DFT results

- Hg5S2SeTe2 [C2/m], on the lattice of Sn5S2SeTe2: HSE06 calculated Eg 0.00 eV
- 2H-WTe2, +0.75% strain applied along the [11-20] axis: MN12-SX calculated Eg 1.30 eV; vs measured: WTe2 (6-layer polytype, Pmn21): band gap = 0.03 eV (film, doped, 2 layers, 10 K, ARPES)
- Tl2H4AsPO8 [C2]: DD-r²SCANH calculated Eg 7.05 eV
- T-YNbO4, under biaxial strain of +2% in the (001) plane: HSE06 calculated Eg 5.38 eV; vs measured: unstrained YNbO4 (C2/c): optical gap = 4.3 eV (luminescence excitation spectrum)
- AuCo5Sn6 [P-3m1]: r2SCAN calculated Eg 0.00 eV
- BeHgPbSe4 [I-4]: PBEsol (remark: doubtful: the gap is so narrow that the bands may be crossed or inverted) calculated Eg 0.02 eV
- Ag2CuSn [P3m1]: LAK calculated Eg 0.00 eV
- WV2C [Cmcm], +2% strain applied along the [100] axis: PBEsol calculated Eg 0.00 eV